First-principles data

ordered InTe0.125S0.125Se0.75 (space group R3m); PET-OMat-S+D3(BJ) (machine-learned potential); C44: 10.31 GPa; VRH Poisson's ratio: 0.267
Cs2CuAsF6 (space group P4/mmm); SevenNet-0 (machine-learned potential); C44: 14.04 GPa; VRH Poisson's ratio: 0.301; polycrystalline longitudinal elastic wave velocity vl: 3.453 km/s; polycrystalline transverse sound velocity: 1.843 km/s; elastic Debye temperature θD: 229.3 K
Fe6CoNi (space group P4/mmm); PET-OMat-S (machine-learned potential); C44: 111.8 GPa; VRH Poisson's ratio: 0.297; polycrystalline longitudinal elastic wave velocity vl: 5.707 km/s; polycrystalline transverse sound velocity: 3.068 km/s; elastic Debye temperature θD: 451.4 K
Ba2SrTi3O9 (space group P-3m1); MACE-MPA-0+D3(BJ) (machine-learned potential); C44: 105.2 GPa; VRH Poisson's ratio: 0.243; polycrystalline longitudinal elastic wave velocity vl: 7.594 km/s; polycrystalline transverse sound velocity: 4.423 km/s; elastic Debye temperature θD: 627.9 K
Au; r2SCAN; C44: 26.17 GPa; VRH Poisson's ratio: 0.443; polycrystalline longitudinal elastic wave velocity vl: 3.097 km/s; polycrystalline transverse sound velocity: 0.993 km/s; elastic Debye temperature θD: 129.6 K [experimental value: C44 = 42.4 GPa (fcc, single crystal, 300 K), Poisson's ratio = 0.42 (hard drawn), longitudinal speed of sound = 3280 m/s, or 3.28 km/s (fcc, 293 K), transverse speed of sound = 1.2 km/s (polycrystal, 295 K), Debye temperature = 175 K (from electrical resistivity)]
ordered Sn0.75Ge0.25SSe (space group P-3m1); PET-OMAD-S+D3(BJ) (machine-learned potential); C44: 15.86 GPa; VRH Poisson's ratio: 0.278
AuNi3 (space group R-3m); PET-OMat-S (machine-learned potential); C44: 55.46 GPa; VRH Poisson's ratio: 0.351; polycrystalline longitudinal elastic wave velocity vl: 4.626 km/s; polycrystalline transverse sound velocity: 2.214 km/s; elastic Debye temperature θD: 316.5 K
ordered Rb0.5K0.5CdF3 (space group P4/mmm); SevenNet-l3i5 (machine-learned potential); C44: 15.68 GPa; VRH Poisson's ratio: 0.321; polycrystalline longitudinal elastic wave velocity vl: 4.492 km/s; polycrystalline transverse sound velocity: 2.306 km/s; elastic Debye temperature θD: 293.1 K
ordered Ga0.5Al0.5As (space group R3m), on the lattice of GaAlP2; PBEsol; C44: 26.24 GPa
Sr2TiMnO6 (space group P4/mmm); PET-OMat-S (machine-learned potential) (remark: not the ground state); C44: 105.0 GPa
ScYAl2O6 (space group R3); SevenNet-0 (machine-learned potential); C44: 90.50 GPa
Cs2YTa2O8 (space group P4/mmm); SevenNet-0 (machine-learned potential); C44: 3.24 GPa; VRH Poisson's ratio: 0.340
ordered Ga0.5In0.5As0.5Sb0.5 (space group P3m1); SevenNet-l3i5 (machine-learned potential); C44: 17.65 GPa
TiGe (space group Fm-3m); r2SCAN; C44: 13.94 GPa; VRH Poisson's ratio: 0.365
Hf3Nb2Al3 (space group P63/mcm); PET-OMAD-S (machine-learned potential); C44: 54.65 GPa; VRH Poisson's ratio: 0.313; polycrystalline longitudinal elastic wave velocity vl: 4.553 km/s; polycrystalline transverse sound velocity: 2.376 km/s; elastic Debye temperature θD: 299.4 K
Li3AgO3 (space group P4_2/mnm); SevenNet-0 (machine-learned potential); C44: 27.58 GPa; VRH Poisson's ratio: 0.297; polycrystalline longitudinal elastic wave velocity vl: 5.324 km/s; polycrystalline transverse sound velocity: 2.861 km/s; elastic Debye temperature θD: 426.4 K